Calculated properties

formula & space group & case & method & remark & result & measured \\
\hline
Al2Ca3GaLa3Si3 & No. 5 & - & PBEsol & - & v_L (polycrystal) 4.997 km/s; aggregate shear-wave velocity V_S 2.899 km/s; Debye temperature from elastic constants 325.0 K & - \\
AuBa4 & No. 221 & - & SevenNet-0 (machine-learned potential) & - & minimum optical phonon frequency ω_min at the Γ point (imaginary modes negative) 19.31 cm^-1 & - \\
TaNb & Cmmm & - & r2SCAN & - & aggregate shear-wave velocity V_S 1.977 km/s; Debye temperature from elastic constants 253.2 K & TaNb (alloy, Im-3m): Debye temperature 239 K (calorimetric, T³ term of normal-state heat capacity) \\
Ge3N2O3 & No. 63 & - & MACE-MPA-0 (machine-learned potential) & - & Voigt–Reuss–Hill shear modulus 75.60 GPa; E_VRH 192.6 GPa; ν_VRH 0.274; v_L (polycrystal) 6.663 km/s; aggregate shear-wave velocity V_S 3.719 km/s; Debye temperature from elastic constants 551.6 K & - \\
Pb5SnS5Se & P3m1 & +2.4% biaxial strain in the (0001) plane & PET-MAD-S 1.6 (machine-learned potential) & - & average volume per atom 27 A^3/atom & - \\
Ag2NaTa3O9 & P-3m1 & - & r2SCAN-L & - & hole effective mass (harmonic mean over directions) 1.830 mₑ & - \\
bromellite (beryllium oxide) & - & biaxially strained by +2% in the (10-10) plane & r2SCAN & - & unit-cell parameter c 4.463 Å; crystallographic density D_x 2.928 g/cc; average nearest-neighbor distance 1.646 Å; shortest Be–neighbor distance in the first coordination shell 1.646 Å; largest Be–ligand distance in the first coordination shell 1.684 Å; out-of-plane strain normal to (10-10) -0.877 % & unstrained BeO (alpha, hexagonal, P63mc): density 3 g/cm³; unstrained BeO (hexagonal, P63mc): a = 2.7, c = 4.384 Å \\
GaN3Sc2 & No. 71 & biaxially strained by -1.2% in the (001) plane & r2SCAN & - & largest Ga–ligand distance in the first coordination shell 2.219 Å; out-of-plane strain normal to (001) 0.622 % & - \\
α′-CoFe & - & - & PET-OMat-S (machine-learned potential) & without LO-TO splitting & top zone-centre optical mode 240 cm^-1 & - \\
Cl6CsPbTl & No. 149 & biaxially strained by +2% in the (11-20) plane & r2SCAN & - & cell length a 7.320 Å; unit-cell parameter c 7.679 Å; crystallographic density D_x 3.614 g/cc; average nearest-neighbor distance 2.749 Å; shortest Pb–neighbor distance in the first coordination shell 2.888 Å; largest Pb–ligand distance in the first coordination shell 2.927 Å & - \\
In2O3 & Pbcn & +0.75% uniaxial strain along [010] & sX-LDA & - & theoretical bandgap energy 2.2 eV & unstrained In2O3 (Ia-3): band gap 2.8 eV (indirect) \\
C2GaHf4P & No. 187 & - & PBEsol & without LO-TO splitting & top zone-centre optical mode 570 cm^-1 & - \\